First-principles data

r2SCAN meta-GGA gives Cu$_5$Au$_3$ (Cmmm) (under an applied pressure of 12 GPa) an atomic volume of 13 Å^3/atom.
MACE-MPA-0+D3(BJ) (machine-learned potential) predicts that AlSbSe$_3$ (C2/m) has an atomic volume of 27 Å^3/atom.
PET-OMat-S (machine-learned potential) predicts that full-Heusler Co$_2$MnGe (-3% equibiaxial strain in (001)) has an atomic volume of 12 Å^3/atom.
DFT (PBEsol) predicts that Ag$_3$As$_{11}$ (Cm) has an atomic volume of 24 Å^3/atom.
rVV10 predicts that SnB$_2$O$_3$Br$_2$ (P31m) has an atomic volume of 17 Å^3/atom.
BEEF-vdW gives kesterite ZnCu$_2$GeTe$_4$ (+0.5% equibiaxial strain in (110)) an atomic volume of 29 Å^3/atom.
PET-MAD-S 1.6 (machine-learned potential) predicts that HfMg$_2$O$_4$ (Fd$\bar{3}$m) (under an applied pressure of 12 GPa) has an atomic volume of 11 Å^3/atom.
DFT (PBEsol) gives ordered In$_{0.25}$Ga$_{0.75}$P$_{0.5}$Sb$_{0.5}$ (P3m1) an atomic volume of 26 Å^3/atom.
optB88-vdW gives Sr2Ca2Zn2P2BiSb (Cm) an atomic volume of 27 Å^3/atom.
PET-OMat-S (machine-learned potential) gives ilmenite SnZnO$_3$ an atomic volume of 12 Å^3/atom.
r2SCAN meta-GGA gives Ga2AlN2P (Imm2) an atomic volume of 14 Å^3/atom.
r2SCAN meta-GGA gives AlCa$_3$N$_3$ (P4/mmm) an atomic volume of 16 Å^3/atom.
HSE06 hybrid DFT predicts that AuNi$_2$Pt$_3$ (P4/mmm) (under an applied pressure of 10 GPa) (remark: doubtful) has an atomic volume of 14 Å^3/atom.
r2SCAN meta-GGA predicts that Ru$_2$C (Pnnm) has an atomic volume of 11 Å^3/atom.
PET-MAD-S 1.6 (machine-learned potential) predicts that Zn2SnSe4 (P-42m) has an atomic volume of 26 Å^3/atom.
DFT (PBEsol) gives macedonite (TiPbO$_3$) an atomic volume of 13 Å^3/atom. In experiments on TiPbO3 (P4mm), the volume is 12.62 Å³/atom (298 K, diffraction).
DFT (PBEsol) predicts that Al$_4$GaInN$_3$P$_3$ (Cm) (-3% uniaxial deformation along [100]) has an atomic volume of 16 Å^3/atom.
BEEF-vdW gives AlGaZn$_3$S$_6$ (R3m) an atomic volume of 20 Å^3/atom.
HSE06 hybrid DFT predicts that Co3CuAl2 (P4mm) (-3% biaxial strain in the (001) plane) (remark: doubtful: the cell isn't fully relaxed) has an atomic volume of 12 Å^3/atom.
r2SCAN+D3(BJ) predicts that In$_5$NP$_3$As (Imm2) has an atomic volume of 24 Å^3/atom.
r2SCAN+rVV10 gives GePb$_8$C (R3m) an atomic volume of 34 Å^3/atom.
HSE06 hybrid DFT gives FeB-type TiSi (Pnma) (+0.5% biaxial strain in the (001) plane) an atomic volume of 15 Å^3/atom.
r2SCAN-L predicts that IrAuS$_2$ (R$\bar{3}$m) (+1% uniaxial deformation along [0001]) has an atomic volume of 20 Å^3/atom.
HSE06 hybrid DFT gives CuTe2 (Pnnm) an atomic volume of 25 Å^3/atom.